Within DFT-r2SCAN, rhombohedral AsSnPS6 [R3] is found to have a hole conductivity effective mass (directional harmonic mean) of 0.472 m_0.
tetragonal Nb3Au2 [I4/mmm] (uniaxial [001] strain of -3%) was studied in DFT-r2SCAN, where its mean atomic volume equals 17.5 Å³ per atom. As measured, unstrained Nb3Au2 (I4/mmm) has a volume of 17.34 Å³/atom (diffraction).
Within MACE-MPA-0 (machine-learned potential), tetragonal KLaSn2O6 [I-42m] ((001) in-plane biaxial strain of +2%) is found to have an E_strain of 7.854 meV atom⁻¹ and an avg. in-plane stress (+ = tension) of 4.466 GPa.
Within DFT-r2SCAN, ScAl2Ga2N5 [Imm2] is found to have a bulk elastic modulus of 189 GPa.
tetragonal Dy2Pd3ZnSi4 [P-4m2] was studied in HISS, where its total magnetic moment per atom equals 1.00 μB/atom.
Within DFT-PBEsol, Sr4Te3S [Pm-3m] (-1% uniaxial strain along [001]) is found to have a calculated band gap Eg of 1.63 eV.
rhombohedral HgZn6Te7 [R3m] was studied in WC, where its calculated smallest valence-to-conduction band gap at the same k-point equals 0.539 eV.
monoclinic BaSrSn4 [P2/m] was studied in SevenNet-0 (machine-learned potential), where its ΔEf equals -0.58 eV per atom.
Within HSE06+D3(BJ), C4H16Cl6N2Pt [Immm] (-1.6% uniaxial strain along [100]) is found to have a calculated smallest valence-to-conduction band gap at the same k-point of 3.547 eV.
Within MACE-MPA-0 (machine-learned potential), orthorhombic V2NiRh [Cmcm] (uniaxial [100] strain of +3%) is found to have a mean atomic volume of 13.1 Å³ per atom.
Within DFT-PBEsol, orthorhombic Hg2SSe [Pmmn] is found to have a ΔEf of -0.08 eV per atom.
Within DFT-PBEsol, andalusite (Al2SiO5) (at p = 16 GPa) is found to have a photon energy at which the absorption coefficient reaches 10 μm⁻¹ of 7.484 eV, an optical reflectivity at a wavelength of 589 nm of 6.827 %, a real part of the complex refractive index at 589 nm of 1.707, an optical extinction coefficient at a wavelength of 589 nm of 0.000, a real part of the complex refractive index at 193 nm of 1.932 and an optical extinction coefficient at a wavelength of 193 nm of 0.048. In the lab, Al2SiO5 (andalusite, Pnnm) at ambient pressure shows a refractive index of 1.639 (at 589 nm, mean over directions).
Zr2B3 [Cmcm] (+1% uniaxial strain along [001]) was studied in HISS, where its electronic density of states near the Fermi level (within about 0.2 eV) equals 0.213 states/eV per atom, its E_strain equals 1.869 meV atom⁻¹ and its σ (uniaxial, tension positive) equals 5.320 GPa.
S [P3221] (+3% biaxial strain in the (11-20) plane) was studied in rev-vdW-DF2 (remark: doubtful: it relaxed to a cell whose proportions differ from the given one's by over 8%), where its hole conductivity effective mass (directional harmonic mean) equals 1.388 m_0, its E_strain equals 9.334 meV atom⁻¹ and its avg. in-plane stress (+ = tension) equals 2.033 GPa.
orthorhombic Au4Li3 [Immm] was studied in optB88-vdW (remark: doubtful: it includes the strain energy of another functional's geometry), where its ΔEf equals -0.49 eV per atom.
Within WC, orthorhombic ZnHF [Pmn2_1] is found to have a mean atomic volume of 9.9 Å³ per atom.